Simulation summary

Q: What does r2SCAN give for tetragonal yttrium niobate [I4$_1$/a, No. 88]?
A: The calculated largest eigenvalue gap in the neighborhood of the Fermi level is 4.360 eV and the calculated energy separation between the highest filled and lowest empty states is 4.360 eV.
Experiment gives YNbO4 (monoclinic fergusonite, C2/c) a band gap of 4.55 eV (powder, UV-vis diffuse reflectance).

Task: estimate the DD-r2SCANH result for a neutral germanium vacancy in ordered AgSn$_{0.5}$Ge$_{0.5}$Br$_3$ [R3, No. 146] (40-atom simulation cell).
Answer: calculated largest eigenvalue gap in the neighborhood of the Fermi level 1.887 eV

Q: What does HSE06 give for a sodium-for-hafnium substitution in HfSiO$_4$ (hafnium silicate) [I4$_1$/amd, No. 141] (1 of 6 replaced)?
A: The calculated largest eigenvalue gap in the neighborhood of the Fermi level is 4.431 eV, the calculated energy separation between the highest filled and lowest empty states is 0.000 eV, the total spin magnetic moment of the cell is 3 μB and the maximum atom-resolved spin moment is 0.439 μB.
As measured, undoped HfSiO4 (amorphous) has a band gap of 6.0 eV.

Task: estimate the PBEsol result for a phosphorus-for-tellurium substitution (next to 2 Cd and 2 Zn) in CdZn$_2$SeTe$_2$ [Cm, No. 8] (1 of 12 replaced).
Answer: calculated largest eigenvalue gap in the neighborhood of the Fermi level 0.698 eV and calculated energy separation between the highest filled and lowest empty states 0.000 eV

Task: estimate the WC result for Ir substituting for Sc in thortveitite (Sc2Si2O7) [C2/m] (1 in 6).
Answer: calculated largest eigenvalue gap in the neighborhood of the Fermi level 2.163 eV and calculated energy separation between the highest filled and lowest empty states 2.163 eV

Q: What does r2SCAN give for a sulfur-for-oxygen substitution (3-fold site) in LiAlSi$_2$O$_6$ [C222, No. 21] (1 of 18 replaced)?
A: The calculated largest eigenvalue gap in the neighborhood of the Fermi level is 4.974 eV and the calculated energy separation between the highest filled and lowest empty states is 4.974 eV.

Task: estimate the GW (G0W0@r2SCAN) result for a neutral O vacancy (6-fold site) in a sheet of H2Cd2O3 (28-atom cell).
Answer: calculated largest eigenvalue gap in the neighborhood of the Fermi level 1.538 eV and calculated energy separation between the highest filled and lowest empty states 1.538 eV

Q: What does DD-r2SCANH give for Nb$_2$Ir$_2$GaBi [Fdd2, No. 43]?
A: The calculated largest eigenvalue gap in the neighborhood of the Fermi level is 0.908 eV and the calculated energy separation between the highest filled and lowest empty states is 0.908 eV.

Q: What does HSE06 give for ordered YSc$_{1.5}$In$_{0.5}$N$_3$ [P4mm, No. 99]?
A: The calculated largest eigenvalue gap in the neighborhood of the Fermi level is 1.233 eV and the calculated energy separation between the highest filled and lowest empty states is 1.233 eV.

Task: estimate the BEEF-vdW result for Sn substituting for Al in CuAlBr4 [P-42c] (1 in 4).
Answer: calculated largest eigenvalue gap in the neighborhood of the Fermi level 2.069 eV and calculated energy separation between the highest filled and lowest empty states 0.000 eV
Measurements on undoped CuAlBr4 (P-42c) find an optical gap of 4.39 eV (powder, diffuse reflectance onset).

Task: estimate the LDA result for 2H-molybdenum disulphide.
Answer: calculated largest eigenvalue gap in the neighborhood of the Fermi level 0.851 eV and calculated energy separation between the highest filled and lowest empty states 0.851 eV

Task: estimate the DD-r2SCANH result for a chromium-for-magnesium substitution in post-perovskite magnesium metasilicate (1 of 12 replaced).
Answer: calculated largest eigenvalue gap in the neighborhood of the Fermi level 6.248 eV, calculated energy separation between the highest filled and lowest empty states 6.248 eV, total spin magnetic moment of the cell 4 μB and maximum atom-resolved spin moment 3.374 μB
As measured, undoped MgSiO3 (enstatite, Pbca) has a band gap of 8.8 eV (300 K, normal-incidence specular reflectance).